## CGa4Cl6O (No. 160)
MS1 results
electron band mass: 1.23 m0

## scandium nickel gallium germanide Sc3NiGa3Ge2 (No. 189)
PBEsol results
heat of formation: -0.75 eV atom⁻¹

## Mn5SeTe4 (I-4m2), no spin
PBEsol results
density of states within about 0.4 eV of the Fermi energy: 1.827 states/eV per atom
energy relative to the FM-initialized state: 870.6 meV per Mn atom

## Fe2Ni7 intermetallic (No. 189), biaxially strained by +1.2% in the (10-10) plane
r2SCAN results
density of states within about 0.2 eV of the Fermi energy: 0.829 states/eV per atom
spin polarization ratio near the Fermi energy: -66.16 %
largest local magnetic moment (spin contribution): 2.994 μ_B
E(ε) − E(0): 3.235 meV per atom
average in-plane stress (tensile positive): 4.109 GPa

## TiCoPtAl intermetallic (No. 216)
PET-OMat-S (machine-learned potential) results
remark: without LO-TO splitting
ω_max(Γ): 287 cm^-1

## manganese osmium germanide Mn4OsGe (No. 65)
PBEsol results
remark: doubtful
lowest Γ-point phonon frequency excluding acoustic modes (imaginary reported as negative): 102.6 cm^-1

## hafnium vanadium ruthenium nitride Hf4VRuN4 (No. 8)
PBEsol results
average volume per atom: 12.3 Å³/atom

## tantalum molybdenum nitride Ta3MoN2 (No. 164), P-3m1 atomic arrangement with 25% mixed pairs
PET-OMAD-S (machine-learned potential) results
incompressibility: 273 GPa

## ScTa2In4 intermetallic (No. 139)
PET-MAD-S 1.6 (machine-learned potential) results
incompressibility: 107 GPa

## ZrMo3 (Fm-3m)
LDA (VWN)+SOC results
density of states within about 0.2 eV of the Fermi energy: 0.798 states/eV per atom
mean carrier speed at the Fermi energy: 6.100 10⁵ m/s

## Cd5S4Se (No. 87), +1% [001] uniaxial strain
MACE-MPA-0 (machine-learned potential) results
E(ε) − E(0): 0.547 meV per atom
axial stress under uniaxial loading (tensile positive): 0.812 GPa

## CuPN2 (No. 122), biaxially strained by +0.8% in the (100) plane
r2SCAN results
electron band mass: 0.41 m0

## MgMnCoPt (P-42m)
PBEsol results
remark: doubtful: the result may have an error that comes from the set-up or the analysis
largest local magnetic moment (spin contribution): 3.117 μ_B

## Si2GeC3 (No. 8), biaxially strained by +0.8% in the (100) plane
HSE06 results
calculated minimum vertical band gap: 2.592 eV

## double perovskite CrSr2SbO6 (No. 12), up-up-down magnetic order
mBEEF results
total magnetic moment per atom: 0.10 μB per atom

## rubidium silver gold selenide RbAg2AuSe2 (No. 12)
r2SCAN-L results
remark: doubtful: it includes the strain energy of another functional's geometry
heat of formation: -0.49 eV atom⁻¹

## ScMnPb intermetallic (No. 129), lattice parameters set to ScMnGe values
LDA results
total magnetic moment per atom: 0.65 μB per atom

## orthorhombic Bi2S3, under 6 GPa
rev-vdW-DF2 results
calculated E_gap: 0.97 eV
experimental value: Bi2S3 (orthorhombic, Pnma) at ambient pressure: band gap 1.3 eV

## Au2SrBaS2F2 (No. 99)
r2SCAN results
remark: without LO-TO splitting
ω_max(Γ): 296 cm^-1

## RhCoRu2Ni2 intermetallic (No. 8), under 8 GPa
LDA results
calculated E_gap: 0.00 eV

## indium gallium aluminum phosphide In5GaAlP7 (No. 160)
SG4 results
calculated E_gap: 0.62 eV

## cesium mercury phosphide Cs4HgP2 (No. 166)
r2SCAN results
harmonic average of the effective mass of holes over crystal directions: 1.260 m0

## Ta2Cr intermetallic (No. 139)
PBEsol results
density of states within about 0.2 eV of the Fermi energy: 1.139 states/eV per atom
mean carrier speed at the Fermi energy: 3.920 10⁵ m/s
Voigt–Reuss–Hill shear modulus: 46.40 GPa
E_Hill: 130.2 GPa
C11: 347.1 GPa
C12: 155.9 GPa

## Sr3GeS (No. 221)
PBEsol+SOC results
calculated E_gap: 0.00 eV